First-principles data

Sb$_2$Te$_3$, two-dimensional structure, isotropic in-plane strain of -2% by PBE+D4 -> IP 4.63 eV
CdBe5Sb4 (space group P-42m) by revTPSS (remark: doubtful) -> density of states N(E) averaged over approximately E$_F$ ± 0.2 eV 0.181 states/eV per atom
GeSi$_2$O$_6$ (space group C2) by SevenNet-0 (machine-learned potential) -> heat of formation -2.43 eV/atom
Mg$_2$ZnPAs (space group P3m1) by LDA -> bulk modulus B$_0$ 70 GPa
Ti$_3$FeSi$_4$ (titanium iron silicide) (space group R3) by optB88-vdW -> density of states N(E) averaged over approximately E$_F$ ± 0.2 eV 0.663 states/eV per atom, spin polarization around the Fermi energy 4.53 %, largest atomic spin magnetic moment 0.813 μ_B
SnZnO$_2$ (tin zinc oxide) (space group P4mm) by PBE+D3(BJ) (remark: doubtful: the cell is unstable against strain in DFT) -> elastic stiffness coefficient c$_{11}$ 90.74 GPa, elastic stiffness coefficient c$_{12}$ 83.96 GPa, elastic stiffness coefficient c$_{13}$ 9.59 GPa, elastic stiffness coefficient c$_{33}$ 20.30 GPa, elastic stiffness coefficient c$_{44}$ -5.15 GPa
cubic SrTiO$_3$, using the BaTiO$_3$ cell parameters by TASK -> computed lowest direct bandgap 2.932 eV [lab value: unstrained SrTiO3 (perovskite, Pm-3m): smallest direct gap 3.75 eV (ellipsometry)]
Sc2TaNbO8 (space group I-4) by PBE0 -> computed bandgap 5.76 eV
Pd$_3$NiGe$_4$ (palladium nickel germanide) (space group Pm) by PBEsol -> volume 15.2 Å^3/atom
Sr$_2$ZrSnO$_6$ (strontium zirconium tin oxide) (space group I4/m), -1.6% uniaxial strain parallel to [001] by PBEsol -> strain energy 3.229 meV/atom, uniaxial stress (tension positive) -4.732 GPa
Pt-Ni-Cu compound PtNiCu$_2$ (space group R3m) by PBEsol -> magnetic moment 0.09 Bohr magnetons per atom
AlNbO$_4$ (aluminum niobium oxide) (space group I-4m2), using the ScNbO$_4$ cell parameters by PBE -> computed bandgap 1.78 eV
ZnIn$_2$Se$_4$ (zinc indium selenide) (space group Fmm2) by PBEsol -> energy relative to the I-4 ordering 1.534 meV/atom
HfZr2Ti2N5 (space group R-3m) by rSCAN (remark: doubtful: it includes the strain energy of another functional's geometry) -> heat of formation -1.97 eV/atom
Al$_2$Ga$_2$SbAs$_3$ (space group Pm) by PET-OMAD-S (machine-learned potential) -> shear modulus (VRH average) 34.55 GPa, VRH Young's modulus 87.18 GPa
TaWMo$_3$P$_5$ (tantalum tungsten molybdenum phosphide) (space group P3m1), ε$_{biax}$ = -1.6% in the (10-10) plane by PBEsol -> c lattice constant 15.80 Å, calculated density 9.464 g/cc, average nearest-neighbor distance 2.428 Å, minimum distance from W to its nearest neighbors 2.425 Å, d$_{max}$ from W to its first coordination shell 2.442 Å, (10-10) out-of-plane strain 1.436 %
CsAlSTe (space group Pmm2) by PBEsol -> volume 34.9 Å^3/atom
ZnCdGe$_2$O$_6$ (space group R3) by MACE-MPA-0 (machine-learned potential) -> lowest q = 0 optical phonon frequency ν$_{opt}$ (minus sign if imaginary) 85.33 cm^-1
PtCoB2 (space group P21/m) by PBE -> calculated density 12.10 g/cc, average nearest-neighbor distance 2.026 Å, lattice parameter a 4.127 Å, cell parameter along the b axis 3.196 Å, c lattice constant 5.784 Å, conventional-cell β 97.15 °
T-La$_2$CuO$_4$ (space group I4/mmm), ε$_{biax}$ = +2% in the (001) plane by SevenNet-0 (machine-learned potential) -> strain energy 7.483 meV/atom, average in-plane stress (tensile positive) 4.122 GPa
HfTa$_2$C$_3$ (hafnium tantalum carbide) (space group Immm) by optB88-vdW -> volume 11.5 Å^3/atom
Ga4AlP2As3 (space group I-4m2) by AM05 -> electron band mass 0.08 mₑ
W$_6$C$_5$ (tungsten carbide) (space group C2/m) by LDA -> density of states N(E) averaged over approximately E$_F$ ± 0.4 eV 0.341 states/eV per atom
Pb2PH (space group P3m1) by PBEsol -> heat of formation 0.23 eV/atom